Within PBEsol, WAlN2 [P3m1] (+2.4% biaxial strain in the (0001) plane) is found to have a DOS near E$_{F}$ (about ±0.2 eV) of 0.703 states/eV per atom, an average band velocity magnitude at E$_{F}$ of 2.377 10⁵ m/s, a strain-induced change in total energy of 16.20 meV/atom and a mean in-plane stress σ$_{∥}$ (positive = tensile) of 9.752 GPa.
LaIrSi$_{3}$ [No. 107] ((110)-plane biaxial strain: -2.25%, cell clamped out of plane) was studied in vdW-DF-cx, where its DOS near E$_{F}$ (about ±0.2 eV) equals 0.323 states/eV per atom, its strain-induced change in total energy equals 18.37 meV/atom and its mean in-plane stress σ$_{∥}$ (positive = tensile) equals -7.726 GPa.
Within PBEsol, CoSe [No. 194] (under an applied pressure of 3 GPa) is found to have a DOS near E$_{F}$ (about ±0.2 eV) of 0.902 states/eV per atom and an average band velocity magnitude at E$_{F}$ of 3.604 10⁵ m/s.
Within RPBE+D3, LaB$_{6}$ [No. 221] is found to have a DOS near E$_{F}$ (about ±0.2 eV) of 0.132 states/eV per atom.
Within LDA, TiTaGe$_{2}$Si$_{2}$ [No. 22] (-1.6% (001) biaxial strain) is found to have a DOS near E$_{F}$ (about ±0.2 eV) of 0.266 states/eV per atom, a strain-induced change in total energy of 8.428 meV/atom and a mean in-plane stress σ$_{∥}$ (positive = tensile) of -6.017 GPa.
CoCuC2 [Amm2] (at 3 GPa) was studied in r²SCAN (remark: doubtful: the run may have ended in a false, metastable or unconverged electronic or spin state), where its DOS near E$_{F}$ (about ±0.2 eV) equals 0.539 states/eV per atom and its average band velocity magnitude at E$_{F}$ equals 2.988 10⁵ m/s.
Within PBEsol, SbNbTe4 [P-6m2] is found to have a DOS near E$_{F}$ (about ±0.2 eV) of 0.794 states/eV per atom.
TiTaC$_{2}$ [No. 166] was studied in rSCAN, where its DOS near E$_{F}$ (about ±0.2 eV) equals 0.280 states/eV per atom and its average band velocity magnitude at E$_{F}$ equals 7.149 10⁵ m/s.
NbAlB$_{4}$ [No. 47] was studied in PBE+SOC, where its DOS near E$_{F}$ (about ±0.2 eV) equals 0.223 states/eV per atom.
B20 MnSi (-0.75% (001) biaxial strain) was studied in r²SCAN, where its DOS near E$_{F}$ (about ±0.2 eV) equals 0.495 states/eV per atom, its spin polarisation near the Fermi level equals 10.85 % and its highest spin moment of any atom equals 1.994 Bohr magnetons. In the lab, unstrained MnSi (B20, P213) shows an ordered moment of 0.4 μB (for Mn, approximate, helical ordered state).
PtCuNi [No. 216] was studied in PBEsol, where its DOS near E$_{F}$ (about ±0.2 eV) equals 1.476 states/eV per atom, its average band velocity magnitude at E$_{F}$ equals 1.674 10⁵ m/s, its spin polarisation near the Fermi level equals -71.41 % and its highest spin moment of any atom equals 0.652 Bohr magnetons.
A sheet of WTiSe$_{3}$Te was studied in PBE, where its DOS near E$_{F}$ (about ±0.2 eV) equals 0.561 states/eV per atom.
BaSi [No. 63] (under an applied pressure of 1 GPa) was studied in r²SCAN, where its DOS near E$_{F}$ (about ±0.2 eV) equals 0.241 states/eV per atom.
SrRuO$_{3}$ [No. 127] was studied in PBEsol, where its DOS near E$_{F}$ (about ±0.2 eV) equals 0.491 states/eV per atom and its highest spin moment of any atom equals 1.174 Bohr magnetons. When SrRuO3 (Pnma) is measured, the ordered moment is 1.4 μB (for Ru, neutron powder diffraction).
Within LDA, Ca$_{4}$Li$_{2}$PbBi [No. 166] (remark: doubtful) is found to have a DOS near E$_{F}$ (about ±0.2 eV) of 0.535 states/eV per atom.
HfWN$_{2}$ [No. 187] (+2% (10-10) biaxial strain) was studied in r²SCAN, where its DOS near E$_{F}$ (about ±0.2 eV) equals 0.083 states/eV per atom, its strain-induced change in total energy equals 17.54 meV/atom and its mean in-plane stress σ$_{∥}$ (positive = tensile) equals 12.54 GPa.
Within PBE, Ni$_{3}$Cu$_{3}$Sn$_{2}$ [No. 6] (under an applied pressure of 5 GPa) is found to have a DOS near E$_{F}$ (about ±0.2 eV) of 0.470 states/eV per atom.
Within SCAN, Fe2Pt3MnNi2 [Pmm2] (remark: not the ground state) is found to have a DOS near E$_{F}$ (about ±0.2 eV) of 0.499 states/eV per atom, a spin polarisation near the Fermi level of -37.64 % and a highest spin moment of any atom of 3.855 Bohr magnetons.
Ti2MoFe [P2/m] (-2% uniaxial strain along [001]) was studied in PBE, where its DOS near E$_{F}$ (about ±0.2 eV) equals 1.120 states/eV per atom, its average band velocity magnitude at E$_{F}$ equals 3.087 10⁵ m/s, its spin polarisation near the Fermi level equals -2.24 %, its highest spin moment of any atom equals 0.726 Bohr magnetons, its strain-induced change in total energy equals 2.575 meV/atom and its applied uniaxial stress (σ > 0 for tension) equals -2.770 GPa.
Ga-II [No. 220] (+1% (111) biaxial strain) was studied in revPBE+D3(BJ), where its DOS near E$_{F}$ (about ±0.2 eV) equals 0.396 states/eV per atom.
Within r²SCAN, Zn$_{3}$TlPAs$_{2}$ [No. 187] ((0001)-plane biaxial strain: +1%, cell clamped out of plane) is found to have a DOS near E$_{F}$ (about ±0.2 eV) of 0.499 states/eV per atom, a strain-induced change in total energy of 1.822 meV/atom and a mean in-plane stress σ$_{∥}$ (positive = tensile) of 1.308 GPa.
Ag$_{3}$Sb [No. 194] was studied in rSCAN (remark: doubtful), where its DOS near E$_{F}$ (about ±0.2 eV) equals 0.126 states/eV per atom.
Within PBE, PtPd$_{2}$Ni$_{3}$Si$_{3}$ [No. 38] ([010]–[001] shear strain: +3.38%) is found to have a DOS near E$_{F}$ (about ±0.2 eV) of 0.251 states/eV per atom, a strain-induced change in total energy of 2.716 meV/atom and a τ$_{shear}$ of 2.048 GPa.
BiPFe2O6 [R3m] (no spin) was studied in PBEsol, where its DOS near E$_{F}$ (about ±0.2 eV) equals 0.855 states/eV per atom.
Within LAK, GaC [P63/mmc] (on the lattice of NbC) is found to have a DOS near E$_{F}$ (about ±0.2 eV) of 0.447 states/eV per atom and an average band velocity magnitude at E$_{F}$ of 6.423 10⁵ m/s.
rock-salt LuBi [No. 225] was studied in WC, where its DOS near E$_{F}$ (about ±0.2 eV) equals 0.151 states/eV per atom and its average band velocity magnitude at E$_{F}$ equals 7.806 10⁵ m/s.
ReSeTe [No. 187] was studied in PBE+D3(BJ), where its DOS near E$_{F}$ (about ±0.2 eV) equals 0.854 states/eV per atom, its spin polarisation near the Fermi level equals 14.76 % and its highest spin moment of any atom equals 0.418 Bohr magnetons.
Mo$_{2}$RuCoSi$_{2}$ [No. 47] was studied in BLYP, where its DOS near E$_{F}$ (about ±0.2 eV) equals 0.667 states/eV per atom.
Within PW91, RuWO5 [I4mm] (on the lattice of SnWO5) is found to have a DOS near E$_{F}$ (about ±0.2 eV) of 0.372 states/eV per atom, a spin polarisation near the Fermi level of -37.58 % and a highest spin moment of any atom of 2.114 Bohr magnetons.
Within vdW-DF-C09, Ba$_{2}$ZrRuO$_{6}$ [No. 123] is found to have a DOS near E$_{F}$ (about ±0.2 eV) of 0.469 states/eV per atom, a spin polarisation near the Fermi level of 3.35 % and a highest spin moment of any atom of 0.209 Bohr magnetons.
Ba$_{2}$FeTaO$_{6}$ [No. 123] (-2% (001) biaxial strain) was studied in rev-vdW-DF2+U (remark: not the ground state), where its DOS near E$_{F}$ (about ±0.2 eV) equals 0.045 states/eV per atom, its spin polarisation near the Fermi level equals -32.84 % and its highest spin moment of any atom equals 4.273 Bohr magnetons.
Ti$_{2}$NiZn [No. 123] (using the Ti$_{2}$PtZn cell parameters) was studied in PBEsol, where its DOS near E$_{F}$ (about ±0.2 eV) equals 1.242 states/eV per atom and its average band velocity magnitude at E$_{F}$ equals 2.179 10⁵ m/s.